PBE predicts that Pb₂HfTiO₆ in No. 160 (remark: doubtful: it includes the strain energy of another functional's geometry) has a formation energy of -2.44 eV atom⁻¹.

PBE+U predicts that GdTbP2O8 in I-4m2 has a formation energy of -3.49 eV atom⁻¹.

MACE-MPA-0 (machine-learned potential) predicts that Hf2GeSiO8 in I-4 (+2% biaxial strain in the (100) plane) has a strain energy of 9.081 meV atom⁻¹ and a mean in-plane stress (negative in compression) of 6.780 GPa.

PBEsol gives AgZn₂GaS₄ in No. 31 (on the lattice of AgCd2GaS4) a theoretical minimum direct energy gap of 1.068 eV.

r²SCAN+rVV10 predicts that Mn2P2S3Se3 in R3 (+3% biaxial strain in the (0001) plane) has a maximum spin magnetic moment on a single atom of 4.390 μ_B. Experiment gives unstrained MnPS1.5Se1.5 (alloy, layered rhombohedral, MnPSe3 type, R-3) an ordered moment of 4.37 μB (for Mn, 15 K, neutron magnetic PDF).

MACE-MPA-0 (machine-learned potential) predicts that TlGaTeSe in No. 46 has a cell volume per atom of 30.5 Å³ per atom.

PBE predicts that HfTiN2 in P-6m2 (+2% uniaxial strain along [1-100], other dimensions held) has a N(E) within ~0.2 eV of E_F of 0.282 states/eV per atom, a strain energy of 6.528 meV atom⁻¹ and a uniaxial stress (+ tensile, − compressive) of 9.469 GPa.

rigid-ion Morse (force field) predicts that ordered Ge₀.₅Si₀.₅O₂ in No. 5 (-1.5% uniaxial strain along [001]) has a strain energy of 0.386 meV atom⁻¹ and a uniaxial stress (+ tensile, − compressive) of -0.518 GPa.

HSE06@PBE gives GaAlB₂N₄ in No. 8 (+2.4% biaxial strain in the (001) plane, other dimensions held) a theoretical minimum direct energy gap of 5.229 eV.

PBE gives Ti₂CN in No. 156 (+2.4% uniaxial strain along [0001]) an average Poisson strain of -0.493 %.

WC gives rock-salt zirconium(IV) carbide in No. 225 a N(E) within ~0.2 eV of E_F of 0.153 states/eV per atom, a Fermi velocity averaged over the Fermi surface of 5.654 10⁵ m/s, a Voigt–Reuss–Hill shear modulus of 173.6 GPa, a Hill Young's modulus E_H of 418.9 GPa, a c11 of 503.2 GPa and a c12 of 105.4 GPa. In experiments on it, the shear modulus is 162 GPa, the Young's modulus is 402 GPa, the C11 is 470 GPa (roughly, at room temperature, from phonon dispersion curves) and the C12 is 98.7 GPa (single crystal, 298 K, carbon-deficient, ZrC0.89 to ZrC0.94).

SevenNet-0 (machine-learned potential) predicts that IrCuAl₂ in No. 186 (-1.2% uniaxial strain along [1-100]) has a strain energy of 0.604 meV atom⁻¹ and a uniaxial stress (+ tensile, − compressive) of -1.145 GPa.

PBEsol predicts that Hg2PbSnS4 in Cmmm has a cell volume per atom of 22.2 Å³ per atom.

HSE06@PBE predicts that α-GeTe in R3m (+2.4% uniaxial strain along [0001]) (remark: doubtful: the step to a band edge, which was taken from another method's bands, may not hold here) has a theoretical band gap E_g of 0.65 eV. In the lab, unstrained GeTe (R3m) shows an optical gap of 0.8 eV (crystalline, approximate absorption edge, probably Burstein-shifted above the true gap).

PBE+D3(BJ) gives In₃NPAs in No. 156 (-1.5% uniaxial strain along [0001]) a cell volume per atom of 23.1 Å³ per atom.

HSE06@PBE gives BaSe3 in P-421m (+2.25% biaxial strain in the (001) plane) a theoretical minimum direct energy gap of 1.880 eV. In experiments on unstrained BaSe3 (P-421m), the smallest direct gap is 1.7 eV (powder, optical absorption edge).

MACE-MPA-0 (machine-learned potential) gives Hg₂MgTe₃ in No. 156 a cell volume per atom of 36.3 Å³ per atom.

PBE+D3 predicts that GeSi2N4 in Cc (remark: doubtful: it includes the strain energy of another functional's geometry) has a formation energy of -0.73 eV atom⁻¹.

GLLB-SC gives B₄P₂AsSb in No. 25 a harmonic average of the effective mass of holes over crystal directions of 0.270 m_e.

r²SCAN+rVV10 gives InGaNAs in No. 6 a N(E) within ~0.2 eV of E_F of 0.087 states/eV per atom.

MACE-MPA-0 (machine-learned potential) gives Cu₂MnPtS₄ in No. 121 (remark: without LO-TO splitting) a highest-frequency Γ mode without LO–TO splitting of 295 cm^-1.

PBEsol predicts that NaLiTe in No. 62 has a formation energy of -0.99 eV atom⁻¹.

revPBE+D3(BJ) gives LiInSn in P63/mmc (remark: doubtful: it includes the strain energy of another functional's geometry) a formation energy of -0.19 eV atom⁻¹.

PBEsol predicts that HfMoN₂ in No. 187 (+1.6% uniaxial strain along [1-100]) has an a-axis lattice constant of 3.638 Å, a lattice parameter c of 4.380 Å, a mass per unit volume of 10.15 g/cm³, a nearest-neighbor distance averaged over all atoms of 2.083 Å, a shortest Hf–X distance (X in the first shell) of 2.084 Å and a longest Hf–neighbour distance in the first coordination sphere of 2.190 Å.